Calculated properties

We ran PET-OMat-S (machine-learned potential) on Fe<sub>3</sub>Lu<sub>2</sub>Si<sub>5</sub> (Ibam) and found that its bulk modulus B is 158 GPa.

When Ni<sub>3</sub>SeO<sub>6</sub> (R3) is calculated with DFT (PBEsol) (remark: not the ground state), the bulk modulus B is 194 GPa.

When cubic AlLaO<sub>3</sub> is calculated with PBE+D3, the bulk modulus B is 191 GPa. Experiment gives AlLaO3 (R-3c) a bulk modulus of 195.8 GPa (average of Carpenter et al.'s measured elastic constants).

We ran PET-MAD-S 1.6 (machine-learned potential) on LiNa<sub>5</sub>F<sub>6</sub> (C2/m) and found that its bulk modulus B is 55 GPa.

We ran DFT (LDA) on VO<sub>2</sub> (Fm-3m) and found that its bulk modulus B is 305 GPa. When VO2 (monoclinic M1, P21/c) is measured, the bulk modulus is 194 GPa (single crystal, 300 K, single-crystal XRD equation of state).

When ordered Ta<sub>0.5</sub>Nb<sub>0.5</sub>Te<sub>4</sub> (P422) is calculated with PET-MAD-S 1.6 (machine-learned potential), the bulk modulus B is 29 GPa.

We ran DFT (PBE) on Ge3Si2C (I-4m2) and found that its bulk modulus B is 90 GPa.

We ran SevenNet-0 (machine-learned potential) on TaAs (I4<sub>1</sub>md) (on the lattice of MoAs) and found that its bulk modulus B is 218 GPa.

When Zr<sub>3</sub>GeO<sub>8</sub> (C2/m) is calculated with MACE-MPA-0+D3(BJ) (machine-learned potential), the bulk modulus B is 188 GPa.

When ordered GaTe<sub>0.5</sub>S<sub>0.5</sub> (P4/mmm) is calculated with PET-OMAD-S (machine-learned potential), the bulk modulus B is 63 GPa.

When LiAgCl2 (R3m) is calculated with DFT (PBEsol), the bulk modulus B is 28 GPa.

When W<sub>3</sub>Ni (Fm-3m) is calculated with SevenNet-0 (machine-learned potential), the bulk modulus B is 289 GPa.

We ran PET-OMat-S (machine-learned potential) on Cd<sub>2</sub>HgSSe<sub>2</sub> (Imm2) and found that its bulk modulus B is 46 GPa.

When Ni<sub>2</sub>Ru<sub>3</sub>Co<sub>3</sub> (Pmm2) is calculated with PET-OMat-S (machine-learned potential), the bulk modulus B is 206 GPa.

We ran DFT (PBEsol) on AlGaInAs<sub>3</sub> (P3m1) and found that its bulk modulus B is 65 GPa.

We ran DFT (PBE) on ordered Sc<sub>0.5</sub>In<sub>0.5</sub>N (P-3m1) and found that its bulk modulus B is 179 GPa.

When NbHfGe<sub>2</sub>Si<sub>2</sub> (C2) is calculated with MACE-MPA-0 (machine-learned potential), the bulk modulus B is 168 GPa.

When YScMn2O6 (P-3m1) is calculated with MACE-MPA-0 (machine-learned potential) (remark: not the ground state), the bulk modulus B is 156 GPa.

When MgZr2O5 (Cmcm) is calculated with SevenNet-l3i5 (machine-learned potential), the bulk modulus B is 140 GPa.

When Mn (Fm-3m) is calculated with DFT (PBEsol), the bulk modulus B is 312 GPa. Experiment gives Mn (I-43m) a bulk modulus of 131 GPa (powder, X-ray diffraction in a diamond anvil cell to 42 GPa).

When GaGe (F-43m) (on the lattice of SnGe) is calculated with DFT (LDA), the bulk modulus B is 20 GPa.

When AlScAg<sub>2</sub>O<sub>4</sub> (P-3m1) is calculated with SevenNet-0 (machine-learned potential), the bulk modulus B is 129 GPa.

We ran MACE-MPA-0 (machine-learned potential) on Hf<sub>2</sub>LaNaO<sub>6</sub> (Cmmm) and found that its bulk modulus B is 159 GPa.

When In3ScAl2N6 (P31m) is calculated with PET-MAD-S 1.6 (machine-learned potential), the bulk modulus B is 163 GPa.